{"formula": "GaN", "sg": "No. 194", "experiment": "GaN (P63mc): volume 11.52 Å³/atom (diffraction)", "xc": "SCAN", "volume [Å³/atom]": 9.6}
{"formula": "TiNbSi2", "sg": "No. 47", "xc": "PET-MAD-S 1.6 (machine-learned potential)", "volume [Å³/atom]": 15.1}
{"formula": "Ge3Si5C4", "sg": "Pm", "case": "at 5 GPa", "xc": "GFN1-xTB (tight binding)", "volume [Å³/atom]": 14.2}
{"formula": "LuGaSn", "sg": "No. 74", "xc": "MACE-MPA-0 (machine-learned potential)", "volume [Å³/atom]": 23.6}
{"formula": "Pd2NiSb", "sg": "No. 51", "xc": "GGA-PBE", "volume [Å³/atom]": 15.5}
{"formula": "HfZrO4", "sg": "P-4m2", "xc": "r²SCAN", "volume [Å³/atom]": 11.1}
{"formula": "CoCu2Al2", "sg": "No. 160", "case": "+1% biaxial strain in the (0001) plane", "xc": "PET-OMat-S (machine-learned potential)", "volume [Å³/atom]": 13.2}
{"formula": "GaB5N4P2", "sg": "No. 8", "xc": "PBE+D3(BJ)", "volume [Å³/atom]": 12.4}